InGaS3 [Cmc21], -1% uniaxial strain along [100] | MACE-MPA-0+D3(BJ) (machine-learned potential) | volume per atom 21.9 Å³/atom
RbC [P-62m], on the lattice of CsC | r2SCAN meta-GGA | theoretical band gap 3.77 eV
AgGaSe₂O₈ [C2/m], -2% biaxial strain in the (001) plane | DFT (PBEsol) (remark: doubtful) | low-frequency dielectric constant 10.2
CaCd2Ag2 [I4/mmm], on the lattice of CaAu2Ag2 | WC | density of states within about 0.2 eV of the Fermi energy 0.461 states/eV per atom
Rh₂In₂Sn intermetallic [P3̄m1], -3% biaxial strain in the (0001) plane | optB86b-vdW | theoretical band gap 0.00 eV
osmium iron phosphide (OsFeP₄) [P2/m] | DFT (PBEsol) | volume per atom 13.5 Å³/atom
SnGeO4 [P21/c] | DFT-LDA | theoretical band gap 1.16 eV
α-SnO [P4/nmm], -1% uniaxial strain along [110] | HSE06+D3(BJ) | density of states within about 0.2 eV of the Fermi energy 0.036 states/eV per atom | energy relative to the unstrained structure 1.033 meV/atom | applied uniaxial stress (σ > 0 for tension) -2.030 GPa
ZnIn₄P₄S [R3m] | r2SCAN meta-GGA | ΔEf -0.46 eV atom⁻¹
Fe₂Co₃Pd intermetallic [P4mm], on the lattice of Fe2Co3Ni | SevenNet-0 (machine-learned potential) (remark: without LO-TO splitting) | top zone-centre optical mode 289 cm^-1
strontium indium oxide (SrIn₂O₄) [Pnma] | DFT (PBEsol) | lowest q = 0 optical phonon frequency ν_opt (minus sign if imaginary) 68.93 cm^-1 | mean high-frequency relative permittivity 4.681 | orientationally averaged refractive index in the long-wavelength limit 2.163
Ni₅Ag₃ intermetallic [Cmmm], on the lattice of Pd5Ag3 | PBEsol+SOC (remark: doubtful) | density of states within about 0.2 eV of the Fermi energy 1.718 states/eV per atom
magnesium cadmium zinc oxide (MgCdZn₂O₄) [I4̄m2], +3% biaxial strain in the (001) plane | r2SCAN meta-GGA | volume per atom 11.0 Å³/atom
layered perovskite Sr₂VO₄ | DFT (PBEsol) | volume per atom 12.8 Å³/atom; vs experiment: volume = 13.22 Å³/atom (diffraction)
InAlPAs [Pmm2], on the lattice of InGaPAs | HSE06 hybrid DFT | theoretical lowest direct bandgap 1.627 eV
Ag₃AuIn₈ intermetallic [Pm3̄m] | OFR2 (remark: doubtful: it includes the strain energy of another functional's geometry) | ΔEf -0.11 eV atom⁻¹
fluorite-type SrCl₂, -2.4% biaxial strain in the (111) plane | PET-OMat-S+D3(BJ) (machine-learned potential) | energy relative to the unstrained structure 4.489 meV/atom | mean biaxial stress (tension positive) -1.009 GPa
La₃Bi₆Sb₂As [C2/m] | r2SCAN meta-GGA | density of states within about 0.4 eV of the Fermi energy 0.528 states/eV per atom | highest phonon frequency at q = 0 for the cell used in the calculation 137.6 cm^-1 | alloy formation enthalpy from the P4/mmm parent compounds LaBi₂Sb and LaBi₂As -2.432 meV/atom
BaBO₃ [P1] | RPA@r²SCAN | ΔEf -2.61 eV atom⁻¹
magnesium zinc tungsten nitride (MgZn₂WN₄) [I4̄2m] | evGW@r²SCAN | theoretical band gap 4.16 eV
BVO₄ [I4̄] | HSEsol (remark: without LO-TO splitting) | top zone-centre optical mode 1140 cm^-1
manganese aluminum fluoride (MnAlF₅) [Immm], +2.4% biaxial strain in the (100) plane | DFT (PBEsol) | theoretical band gap 2.59 eV
MgZn₇S₆O₂ [P3m1] | SevenNet-l3i5 (machine-learned potential) | arithmetic mean of the Voigt and Reuss shear moduli 28.21 GPa | Young's modulus (Voigt–Reuss–Hill average) 75.34 GPa | stiffness matrix element C11 112.9 GPa | stiffness matrix element C12 60.14 GPa | stiffness matrix element C13 50.89 GPa | stiffness matrix element C33 138.0 GPa
ScZrSi₂As₂ [P4mm] | PET-MAD-S 1.6 (machine-learned potential) | volume per atom 18.3 Å³/atom